DFT results

Crystal, Symmetry, Method, E_f [eV atom⁻¹], experimental value
monoclinic Bi₃O₄Cl, "C2/c, #15", HSEsol, -1.2, -
orthorhombic ZrI₃, "Pmmn, #59", DFT (r2SCAN), -1.1, "ZrI3 (phase not stated): formation enthalpy = -397.48 kJ/mol, or -1.0299 eV/atom (298 K)"
rhombohedral BiI₃, "R3̄, #148", DFT (r2SCAN), -0.5, "formation enthalpy = -151 kJ/mol, or -0.391 eV/atom (298 K)"
CsCl-type FeAl, -, rev-vdW-DF2, -0.3, formation enthalpy = -50 kJ/mol (thermochemical measurement)